## GaB3N3P (Pmm2), at 4 GPa
rev-vdW-DF2 results
lattice parameter a: 2.800 Å
b-axis lattice constant: 6.054 Å
lattice parameter c: 5.056 Å
density: 3.394 g/cc
mean nearest-neighbor separation: 1.546 Å
minimum first-shell distance around P: 1.776 Å

## SmCo₄Cd₂ (No. 69)
DFT-PBE results
lattice parameter a: 7.882 Å
b-axis lattice constant: 11.03 Å
lattice parameter c: 11.12 Å

## brannerite-type CdV2O6 (C2/m), +3% biaxial strain in the (010) plane
DFT-PBEsol results
lattice parameter a: 9.658 Å
b-axis lattice constant: 3.476 Å
lattice parameter c: 7.159 Å
density: 4.666 g/cc
mean nearest-neighbor separation: 1.779 Å
minimum first-shell distance around V: 1.666 Å
expt.: CdV2O6 (C2/m): a = 9.37, c = 6.955 Å (powder X-ray diffraction, on the paper's own axes); unstrained CdV2O6 (C2/m): density 4280 kg/m³, or 4.28 g/cm³

## CaMn₃Ir₄O₁₂ (No. 204)
PBE+U results
lattice parameter a: 7.644 Å

## orthorhombic La₂TiO₅, +1% (010) biaxial strain
DFT-r2SCAN results
lattice parameter a: 11.14 Å
b-axis lattice constant: 3.892 Å
lattice parameter c: 11.55 Å
density: 5.381 g/cc
mean nearest-neighbor separation: 2.082 Å
minimum first-shell distance around Ti: 1.788 Å
expt.: La2TiO5 (Pnma): a = 11.007, b = 3.944, c = 11.4 Å (293 K, diffraction, on the paper's own axes); unstrained La2TiO5 (Pnma): density 5500 kg/m³

## palladium thiophosphate (Pd₃P₂S₈) (No. 164), +1.5% strain applied along the [11̄00] axis
PBE+D3(BJ) results
lattice parameter a: 6.861 Å
lattice parameter c: 7.225 Å
density: 3.629 g/cc
mean nearest-neighbor separation: 2.112 Å
minimum first-shell distance around P: 1.915 Å
d_max from P to its first coordination shell: 2.125 Å
expt.: unstrained Pd3P2S8 (P-3m1): a = 6.836, c = 7.239 Å (diffraction)

## ZrReS₄ (No. 187)
PBE+D3(BJ) results
lattice parameter a: 3.379 Å
lattice parameter c: 11.76 Å
density: 5.795 g/cc
mean nearest-neighbor separation: 2.476 Å
minimum first-shell distance around Zr: 2.535 Å
d_max from Zr to its first coordination shell: 2.535 Å

## Ca₂MnGeO₅ (No. 8)
PBE+U results
lattice parameter a: 12.60 Å
b-axis lattice constant: 7.182 Å
lattice parameter c: 9.326 Å
lattice parameter β (conventional cell): 115.8 deg

## WMo3 (C2/m)
DFT-r2SCAN results
lattice parameter a: 9.487 Å
b-axis lattice constant: 4.463 Å
lattice parameter c: 6.320 Å
density: 12.42 g/cc
mean nearest-neighbor separation: 2.733 Å
lattice parameter β (conventional cell): 109.5 deg

## Ga₂SeS (No. 186), +1.5% (0001) biaxial strain
PBE+D3(BJ) results
lattice parameter a: 3.734 Å
lattice parameter c: 15.56 Å
density: 4.428 g/cc
mean nearest-neighbor separation: 2.421 Å
minimum first-shell distance around Se: 2.464 Å
d_max from Se to its first coordination shell: 2.464 Å

## famatinite-type Cu₃AsSe₄
DFT-PBE results
lattice parameter a: 5.638 Å
lattice parameter c: 11.19 Å
density: 5.427 g/cc
mean nearest-neighbor separation: 2.421 Å
minimum first-shell distance around Se: 2.407 Å
d_max from Se to its first coordination shell: 2.506 Å
expt.: a = 5.57, c = 10.957 Å (tetragonal, sphalerite-like), density 5.61 g/cm³

## InGaAl2Se6 (R3), -1% uniaxial strain along [11-20]
DFT-PBEsol results
lattice parameter a: 6.546 Å
lattice parameter c: 17.65 Å
density: 5.459 g/cc
mean nearest-neighbor separation: 2.536 Å
minimum first-shell distance around Se: 2.512 Å
d_max from Se to its first coordination shell: 2.828 Å

## tantalum(V) oxide (Ta₂O₅) (No. 25)
DFT-PBEsol results
lattice parameter a: 3.835 Å
b-axis lattice constant: 7.309 Å
lattice parameter c: 6.189 Å
density: 8.460 g/cc
mean nearest-neighbor separation: 1.934 Å
expt.: Ta2O5 (phase not stated): density 8.2 g/cm³ (given as specific gravity)

## MnZnO₃ (No. 155), +3% (0001) biaxial strain
DFT-PBEsol results
lattice parameter a: 5.149 Å
lattice parameter c: 12.87 Å
density: 5.674 g/cc
mean nearest-neighbor separation: 1.928 Å
minimum first-shell distance around Zn: 2.005 Å
d_max from Zn to its first coordination shell: 2.272 Å

## Al₅PAs₂Sb₂ (No. 8), -2.4% strain applied along the [001] axis
DFT-PBE results
lattice parameter a: 13.73 Å
b-axis lattice constant: 4.181 Å
lattice parameter c: 9.944 Å
density: 3.713 g/cc
mean nearest-neighbor separation: 2.477 Å
minimum first-shell distance around Sb: 2.637 Å

## TaVSe₅ (No. 107), external pressure of 3 GPa
DFT-PBE results
lattice parameter a: 6.644 Å
lattice parameter c: 11.05 Å
density: 4.265 g/cc
mean nearest-neighbor separation: 2.315 Å
minimum first-shell distance around V: 2.247 Å
d_max from V to its first coordination shell: 2.344 Å

## Cs4FeO3 (P-1)
PBE+U results
lattice parameter a: 7.215 Å
b-axis lattice constant: 7.222 Å
lattice parameter c: 10.16 Å

## lithium iron arsenide (LiFeAs) (No. 129), +0.5% strain applied along the [001] axis
DFT-PBEsol results
lattice parameter a: 3.739 Å
lattice parameter c: 6.126 Å
density: 5.339 g/cc
mean nearest-neighbor separation: 2.446 Å
minimum first-shell distance around As: 2.321 Å
d_max from As to its first coordination shell: 2.321 Å
expt.: unstrained LiFeAs (P4/nmm): a = 3.791 Å

## Cu₂CrF₅ (No. 15)
PBE+U results
lattice parameter a: 10.32 Å
b-axis lattice constant: 5.499 Å
lattice parameter c: 7.532 Å
lattice parameter β (conventional cell): 110.2 deg

## CoV₂RuO₆ (No. 146), +1% (0001) biaxial strain
DFT-r2SCAN results
remark: doubtful
lattice parameter a: 4.979 Å

## BZO (BaZrO₃) (No. 140), -1% strain applied along the [001] axis
DFT-PBEsol results
lattice parameter a: 5.926 Å
lattice parameter c: 8.297 Å
density: 6.305 g/cc
mean nearest-neighbor separation: 2.243 Å
⟨ε⊥⟩: 0.254 %
expt.: unstrained BaZrO3 (Pm-3m): density 6.26 g/cm³ (pycnometry)

## AgCu₂Al (No. 156), external pressure of 5 GPa
DFT-PBEsol results
lattice parameter a: 4.186 Å
lattice parameter c: 10.34 Å
density: 8.320 g/cc
mean nearest-neighbor separation: 2.492 Å
minimum first-shell distance around Ag: 2.552 Å
d_max from Ag to its first coordination shell: 3.095 Å

## Na₃Ag₃O₂I₂ (No. 115), +2% (001) biaxial strain
DFT-PBEsol results
lattice parameter a: 4.728 Å
lattice parameter c: 8.826 Å
density: 5.709 g/cc
mean nearest-neighbor separation: 2.455 Å
minimum first-shell distance around Ag: 2.148 Å
d_max from Ag to its first coordination shell: 2.373 Å

## CoNiCu (No. 44), +3% (100) biaxial strain
DFT-PBEsol results
lattice parameter a: 2.415 Å
b-axis lattice constant: 3.626 Å
lattice parameter c: 7.635 Å
density: 9.000 g/cc
mean nearest-neighbor separation: 2.415 Å
minimum first-shell distance around Cu: 2.415 Å

## wurtzite aluminium nitride, +3% strain applied along the [112̄0] axis
DFT-PBEsol results
lattice parameter a: 3.116 Å
lattice parameter c: 4.950 Å
density: 3.210 g/cc
mean nearest-neighbor separation: 1.895 Å
minimum first-shell distance around N: 1.895 Å
d_max from N to its first coordination shell: 1.908 Å
expt.: unstrained AlN (P63mc): density 3.3 g/cm³ (ceramic, 99% purity); unstrained AlN (wurtzite, P63mc): a = 3.112 Å

## CaMgS₂ (No. 166)
DFT-PBEsol results
lattice parameter a: 3.827 Å
lattice parameter c: 18.70 Å
density: 2.699 g/cc
mean nearest-neighbor separation: 2.670 Å

## In₂Al₃As₅ (No. 5), -2% (001) biaxial strain
DFT-PBE results
lattice parameter a: 12.91 Å
b-axis lattice constant: 5.787 Å
lattice parameter c: 9.249 Å
density: 4.543 g/cc
mean nearest-neighbor separation: 2.495 Å
minimum first-shell distance around Al: 2.454 Å

## rhodochrosite (manganese(II) carbonate)
DFT-PBEsol results
lattice parameter a: 4.759 Å
lattice parameter c: 15.43 Å
density: 3.785 g/cc
mean nearest-neighbor separation: 1.469 Å
expt.: a = 4.773, c = 15.642 Å (295 K, diffraction), density 3.7 g/cm³ (rhodochrosite, at STP)

## MoPt2-type VNi₂
DFT-PBEsol results
lattice parameter a: 2.497 Å
b-axis lattice constant: 3.518 Å
lattice parameter c: 7.506 Å
density: 8.478 g/cc
mean nearest-neighbor separation: 2.487 Å
minimum first-shell distance around Ni: 2.484 Å
expt.: a = 2.559, b = 3.549, c = 7.641 Å (diffraction, on the paper's own axes)

## L10 AuCu, +1% (001) biaxial strain
DFT-PBE results
remark: doubtful: the k-mesh, or the interpolation on it, may be too coarse
lattice parameter a: 2.929 Å
lattice parameter c: 3.514 Å
d_max from Cu to its first coordination shell: 2.929 Å
perpendicular strain ε⊥ along the (001) normal: -1.463 %
expt.: unstrained AuCu (P4/mmm): a = 2.8, c = 3.67 Å (diffraction)

## Ge₂NF (No. 39), external pressure of 4.5 GPa
rev-vdW-DF2 results
lattice parameter a: 7.573 Å
b-axis lattice constant: 5.366 Å
lattice parameter c: 5.441 Å
density: 5.355 g/cc
mean nearest-neighbor separation: 1.996 Å
minimum first-shell distance around Ge: 1.949 Å

## CrNiSe₂ (No. 164), -0.8% strain applied along the [11̄00] axis
DFT-PBEsol results
lattice parameter a: 3.574 Å
lattice parameter c: 5.564 Å
density: 7.210 g/cc
mean nearest-neighbor separation: 2.476 Å
minimum first-shell distance around Se: 2.464 Å
d_max from Se to its first coordination shell: 2.515 Å